Calculated properties

When MnCo3Ni4Al8 intermetallic (space group I4/mmm, tetragonal) is calculated with rVV10, the volume is 12 Å³ per atom. When SiGe3C4 (space group Amm2, orthorhombic) is calculated with N12, the volume is 12 Å³ per atom. We ran hybrid DFT (HSE06) on Ta2NbSe3 (tantalum niobium selenide) (space group R32, rhombohedral) and found that its volume is 17 Å³ per atom. We ran PET-OMat-S (machine-learned potential) on VGa3 intermetallic (space group I4/mmm, tetragonal) and found that its volume is 15 Å³ per atom. We ran DFT (PBEsol) on Mn4Co3Ni intermetallic (space group Fmm2, orthorhombic) and found that its volume is 10 Å³ per atom. When Nb3VGa2C2 (niobium vanadium gallium carbide) (space group P3m1, trigonal) is calculated with MACE-MPA-0 (machine-learned potential), the volume is 14 Å³ per atom. We ran r2SCAN+SOC on CaMgYZn intermetallic (space group F-43m, cubic) and found that its volume is 26 Å³ per atom. We ran DFT (PBEsol) on ZrTi3Pd4In2Sb2 (space group C2, monoclinic) and found that its volume is 20 Å³ per atom. When ScCuPb intermetallic (space group P-62m, hexagonal) is calculated with PET-OMat-S (machine-learned potential), the volume is 20 Å³ per atom. When MnFe3Ni2 intermetallic (space group C2/m, monoclinic) is calculated with DFT (PBEsol) (remark: doubtful), the volume is 11 Å³ per atom. When zinc-blende MnSe is calculated with DFT (PBEsol), the volume is 25 Å³ per atom. As measured, MnSe (F-43m) has a volume of 24.64 Å³/atom (diffraction). When Sr3Au2Sn3Pb (space group Cm) is calculated with DFT (PBEsol), the volume is 28 Å³ per atom. We ran hybrid DFT (HSE06) on Zn2PbGeAs4 (space group C2, monoclinic) and found that its volume is 25 Å³ per atom. We ran MACE-MPA-0 (machine-learned potential) on Ti3WFe2 intermetallic (space group P4/mmm, tetragonal) and found that its volume is 14 Å³ per atom. We ran DFT (r2SCAN) on MnPt4CoNi3 intermetallic (space group Imm2, orthorhombic) and found that its volume is 13 Å³ per atom. When RbLi2F3 (rubidium lithium fluoride) (space group I4/mmm, tetragonal) is calculated with hybrid DFT (HSE06), the volume is 12 Å³ per atom. When Be2Pr2GeO7 (space group P-421m, tetragonal) is calculated with MACE-MPA-0 (machine-learned potential) (remark: not the ground state), the volume is 12 Å³ per atom. When it is measured, the volume is 11.87 Å³/atom (diffraction). When LaAuN (lanthanum gold nitride) (space group P4/nmm, tetragonal) is calculated with DFT (PBEsol), the volume is 18 Å³ per atom. We ran PET-OMat-S (machine-learned potential) on MgYAlGe2 (space group P3m1) and found that its volume is 22 Å³ per atom. When Rb2Cu2HfTe4 (space group C222) is calculated with DFT (PBEsol), the volume is 30 Å³ per atom. We ran DFT (PBEsol) on Sc4Pd4SnPb intermetallic (space group P4/m, tetragonal) and found that its volume is 19 Å³ per atom. We ran PET-OMat-S (machine-learned potential) on FePt3Cu2 intermetallic (space group Cmmm, orthorhombic) and found that its volume is 14 Å³ per atom. We ran DFT (PBEsol) on TiNi3Zn2 intermetallic (space group P4/mmm, tetragonal) and found that its volume is 12 Å³ per atom. We ran DFT (r2SCAN) on Li4OBr2 (space group Fmmm) and found that its volume is 15 Å³ per atom.